Simulation summary

LDA run on monoclinic In2Ga4AsP5 in Cm, no. 8 (remark: doubtful: it includes the strain energy of another functional's geometry) finished: formation energy = -0.30 eV/atom
LDA run on monoclinic ordered Ga0.5Al0.5As in Cm, no. 8 (remark: doubtful: it includes the strain energy of another functional's geometry) finished: formation energy = -0.40 eV/atom
LDA run on rhombohedral Si2CGe in R3m, no. 160 (remark: doubtful: it includes the strain energy of another functional's geometry) finished: formation energy = 0.32 eV/atom
PBE run on hexagonal BaTaS3 in P63/mmc, no. 194 (remark: doubtful: it includes the strain energy of another functional's geometry) finished: formation energy = -1.62 eV/atom
LDA run on KF in Fm-3m (remark: doubtful: it includes the strain energy of another functional's geometry) finished: formation energy = -2.90 eV/atom [observed: formation enthalpy = -567.3 kJ/mol (298 K)]
LDA run on antifluorite Li2Se in Fm-3m finished: formation energy = -1.31 eV/atom [observed: formation enthalpy = -1.4482 eV/atom (298.15 K)]
PBE run on monoclinic ordered Al0.625In0.375P0.5As0.25Sb0.25 in Cm, no. 8 (remark: doubtful: it includes the strain energy of another functional's geometry) finished: formation energy = -0.32 eV/atom
PBE+D4+SOC run on Sb2Te3 in R-3m, sheet, 1 layer (remark: doubtful: it includes the strain energy of another functional's geometry) finished: formation energy = -0.03 eV/atom
r2SCAN+D3(BJ) run on 2H-SnS2, freestanding sheet, 1 monolayer (remark: doubtful: it includes the strain energy of another functional's geometry) finished: formation energy = -0.51 eV/atom
PBE run on tetragonal NaAg2CuI4 in P-42m, no. 111 finished: formation energy = -0.56 eV/atom
r2SCAN run on orthorhombic ordered W0.75Mo0.25Si2 in Cmmm, no. 65 (remark: doubtful: it includes the strain energy of another functional's geometry) finished: formation energy = -0.34 eV/atom
PBE run on orthorhombic IrPtGe2 in Pmn21, no. 31 (remark: doubtful: it includes the strain energy of another functional's geometry) finished: formation energy = -0.39 eV/atom
PBE run on tetragonal CoNiCu in I4mm, no. 107 finished: formation energy = 0.06 eV/atom
vdW-DF-cx run on orthorhombic Si3CSn2 in Imm2, no. 44 (remark: doubtful: it includes the strain energy of another functional's geometry) finished: formation energy = 0.45 eV/atom
PBE run on hexagonal ordered Cs3OI0.5Cl0.5 in P-6m2, no. 187 finished: formation energy = -1.36 eV/atom
PBEsol run on MgCd3O4 in Pm-3m finished: formation energy = -1.43 eV/atom
PBEsol run on tetragonal Fe5Co4Pt in P4/mmm, no. 123 finished: formation energy = -0.04 eV/atom
PBEsol run on monoclinic HfSSe in P2/m, no. 10, freestanding sheet, 1 monolayer (remark: doubtful: it includes the strain energy of another functional's geometry) finished: formation energy = -1.45 eV/atom
PBEsol run on Rh3Al in P63/mmc finished: formation energy = -0.46 eV/atom
PBE run on Hf3Zr in P-6m2 finished: formation energy = 0.00 eV/atom
r2SCAN run on monoclinic WMo2VO8 in Cm, no. 8 (remark: doubtful: it includes the strain energy of another functional's geometry) finished: formation energy = -2.10 eV/atom
PBE run on rhombohedral ordered Na0.5Li0.5TaO3 in R3, no. 146 (remark: doubtful: it includes the strain energy of another functional's geometry) finished: formation energy = -2.66 eV/atom
PBE+D3(BJ) run on orthorhombic CrI2, freestanding sheet, 1 monolayer finished: formation energy = -0.53 eV/atom
PET-OMat-S (machine-learned potential) run on hexagonal MgLaGa in P-62m, no. 189 finished: formation energy = -0.48 eV/atom
PET-OMat-S (machine-learned potential) run on Pt3Ni5Si8 in Pm finished: formation energy = -0.54 eV/atom
MACE-MPA-0 (machine-learned potential) run on Ti2RuOs in Fm-3m finished: formation energy = -0.74 eV/atom
PET-OMAD-S (machine-learned potential) run on cubic Ta4InTe4Se4 in F-43m, no. 216 finished: formation energy = -0.55 eV/atom
LDA run on tetragonal Pb3S2Se in I4/mmm, no. 139 (remark: doubtful: it includes the strain energy of another functional's geometry) finished: formation energy = -0.56 eV/atom
r2SCAN run on α-Ga2O3 in R-3c, no. 167 finished: formation energy = -2.07 eV/atom [observed: Ga2O3 (C2/m): formation enthalpy = -1089 kJ/mol (298 K, Kubaschewski thermochemical tables)]
SevenNet-0+D3(BJ) (machine-learned potential) run on monoclinic ordered In0.75Ga0.25Se in Pm, no. 6, freestanding sheet, 1 monolayer finished: formation energy = -0.45 eV/atom
PET-OMAD-S (machine-learned potential) run on Zn3Si2GeS9, freestanding sheet finished: formation energy = -0.47 eV/atom
SevenNet-l3i5 (machine-learned potential) run on trigonal Al5GaN6 in P31m, no. 157 finished: formation energy = -1.30 eV/atom